formula	space group	system	method	remark	static relative permittivity	experiment
rutile-type ZrO2	P42/mnm	biaxially strained by -1.5% in the (001) plane	PBEsol	-	35	unstrained ZrO2 (phase not stated): static permittivity 25 (approximate value)
Pb2SnTiO6	Pmm2	-	PBE	-	44	Pb2SnTiO6 (alloy, P4mm): static permittivity 941 (298 K, capacitance bridge)
gamma-MgH2	Pbcn	-1% biaxial strain in the (001) plane	PBE	-	11	-
Al2CS	R3m	under biaxial strain of -3.6% in the (0001) plane, other dimensions fixed	PBE	-	11	-
Ba2PCl	R-3m	-	LDA	doubtful	18	-
LaAgO2	R-3m	at 2.5 GPa	PBEsol	-	11	-
KSe	P-62m	using the KTe cell parameters	PBEsol	doubtful	10	-
GeSi2N4	R3m	uniaxial strain ∥ [0001]: -1.5%	PBE	-	14	-
Cs2IBr	Fm-3m	-1.6% biaxial strain in the (001) plane	PBEsol	-	8	-
TiSiC2	R3m	-	r²SCAN	-	18	-
LuNiP	F-43m	-	PBEsol	doubtful	19	-
LiBaF3	Pm-3m	+3% shear strain between [110] and [001]	PBEsol	-	15	unstrained LiBaF3 (cubic, Pm-3m): static permittivity 11.71
Mg3Ag2S4	P-43m	-	PBEsol	doubtful	10	-
Zn4TeSe3	P-43m	-	PBEsol	doubtful	11	-
calcite-type AlBO3	-	-	r²SCAN	-	8	-
HfSe2	P21/c	under biaxial strain of +2% in the (100) plane, other dimensions fixed	r²SCAN	doubtful	23	unstrained HfSe2 (P-3m1): static permittivity 38.2 (in the basal plane, infrared reflectivity)